DFT results

Task: estimate the r2SCAN result for monoclinic Na2CrMn3As3 (space group C2/c).
Answer: E_f -0.53 eV atom⁻¹

Task: estimate the HSE06 result for anticotunnite Mg2Si.
Answer: calculated band gap 0.00 eV
Measurements on Mg2Si (cubic, Fm-3m) find a band gap of 0.77 eV.

Q: What does PBE give for rhombohedral HoZnPO (space group R-3m) (remark: 4f moments left out)?
A: The net magnetization is 0.00 μB per atom.

Q: What does HSE06 give for orthorhombic LaBS3 (space group Pna21)?
A: The calculated band gap is 3.47 eV.
In the lab, it shows a band gap of 3.18 eV.